A-type dysprosium oxide | r2SCAN meta-GGA | mean atomic volume: 13.5 Å3/atom [expt.: Dy2O3 (Ia-3): volume 15.01 Å³/atom (diffraction)]
Li3Rh2Ge (space group No. 164), spin-orbit: if heavy | r2SCAN meta-GGA | r2SCAN square-wire resistivity ρ (w = 8 nm, T = 300 K, any SOC correction included): 35.0 micro-ohm cm
ordered MoSe0.5S1.5 (space group No. 156) | HSE06+D3 | computed minimum direct band gap: 1.85 eV | computed fundamental gap including spin–orbit effects: 1.13 eV | mass per unit volume: 5.92 g/cm^3 | formation energy ΔEcp relative to the most competing phases: 7 meV/atom [expt.: MoSe0.5S1.5 (alloy, P63/mmc): optical gap 1.79 eV (1 layer, photoluminescence)]
Nb2VC2 (space group C2/m) | r2SCAN meta-GGA | net magnetization: 0.00 μB/atom